Computed values

| Compound | Space group | Case | measured | Method | Remark | Result |
|---|---|---|---|---|---|---|
| CdZnSeTe | P3m1 | (11-20) face, 6.4 Å film | - | GGA-PBEsol | - | VBM depth below vacuum 5.57 eV |
| SnGe3Hf2N8 | Pm | - | - | PET-MAD-S 1.6 (machine-learned potential) | - | Debye temperature from elastic constants 327.7 K |
| antifluorite Mg2Sn | Fm-3m | (1 1 1) face, 11.7 Å film | - | GGA-PBEsol | - | surface formation energy 0.51 J/m² |
| HfSn3S4Se4 | Pm | - | - | GGA-PBE | doubtful: the gap is so narrow that the bands may be inverted | conduction-band effective mass 0.47 m_e |
| Sb2Se3 | Pnma | 2D sheet, 1 layer | - | PBE+D3(BJ) | - | energy of cleavage 0.55 J/m² |
| MgIn2 | - | (010) slab, about 9 Å thick ({001} on the underlying tetragonal axes), with Cd for the outermost In | - | GGA-PBEsol | - | calculated band gap Eg 0.00 eV |
| CaO | - | (0 0 1) face, 9.7 Å film | CaO (Fm-3m): mean surface energy = 1.31 J/m² (298 K, surface enthalpy) | GGA-PBE | - | surface formation energy 0.64 J/m² |
| BN | P-6m2 | 2D sheet, 3 layers | BN (cubic, F-43m): electron affinity = -0.3 eV | rev-vdW-DF2 | - | electron affinity χ 1.53 eV |
| TiAl | P-3m1 | (10-10) surface, 7.7 Å film | - | DFT-LDA | - | vacuum work function 4.14 eV |
| TaVO5 | P21/m | (0 0 1) face, 12.4 Å film | - | MS2 | - | calculated minimum direct energy gap 0.983 eV |
| Ga3PAsSb | Cm | (0 1 0) face, 4.1 Å film | - | GGA-PBE | - | calculated minimum direct energy gap 1.589 eV |
| LiInAg6O4 | R-3m | - | - | GGA-PBE | doubtful: the cell and its end members may not have kept one structure | ΔH_mix relative to LiAg3O2 (R-3m) and InAg3O2 (R-3m) 25.73 meV/atom |
| Au | - | (1 1 0) face, 17.2 Å film | work function = 5.37 eV (fcc, (110) face) | DFT-LDA | - | vacuum work function 5.45 eV |
| WMoS3Se | P3m1 | Fe substituting for Mo, 1 in 4 | - | DFT-LDA | doubtful: it includes the strain energy of another functional's geometry | energy of substitution 2.90 eV |
| InGa2AlO6 | Cm | neutral O vacancy defect (next to 2 Ga and 1 In), 30-atom cell, from the pure elements | - | GGA-PBE | doubtful: it includes the strain energy of another functional's geometry | formation energy 2.69 eV |
| AgAu3Hg4Te4I4 | Pm | - | - | PET-OMAD-S (machine-learned potential) | - | G_VRH 8.77 GPa; isotropic Young's modulus in the Voigt–Reuss–Hill (VRH) scheme 23.66 GPa; highest phonon frequency at q = 0 for the cell used in the calculation 185.6 cm-1 |
| GaAl3PAs3 | R3m | (11-20) face, 6.0 Å film | - | GGA-PBE | - | mean nearest-neighbour (NN) spacing 2.425 Å; film thickness measured between the outermost atomic centers 4.565 Å; minimum nearest-neighbour distance 2.332 Å |
| Li3Ag | Fm-3m | neutral Ag vacancy defect, 32-atom cell | - | LAK | - | density of states N(E) averaged over approximately EF ± 0.4 eV 0.338 states/eV per atom |
| Li2TaNbO6 | R3 | neutral O vacancy defect (site 2 of 2), 40-atom cell, from the pure elements | - | GGA-PBE | doubtful: it includes the strain energy of another functional's geometry | formation energy 6.39 eV |
| MgS | P63mc | (10-10) face, 10.3 Å film | - | DFT-LDA | - | electron affinity χ 3.84 eV |
| AlBN2 | P3m1 | Si substituting for Al (site 1 of 2), under -2% of biaxial strain in the (0001) plane (on the ordered crystal's own axes), 1 in 8 | - | HSE06 hybrid DFT | - | calculated largest Eg near the Fermi energy 4.054 eV; calculated E_gap (HOMO-LUMO) 0.000 eV |
| NbWMo2S8 | P3m1 | neutral W-on-Mo antisite (site 2 of 2), 36-atom cell, from the pure elements | - | rev-vdW-DF2 | doubtful: it includes the strain energy of another functional's geometry | formation energy 0.02 eV |
| MgPb4SnSe6 | P2/m | - | - | DFT-LDA | - | V/N 26.6 A^3/atom |
| Ti3Mo3C2N4 | P3m1 | - | - | r2SCAN+rVV10 | - | density of states N(E) averaged over approximately EF ± 0.4 eV 0.400 states/eV per atom |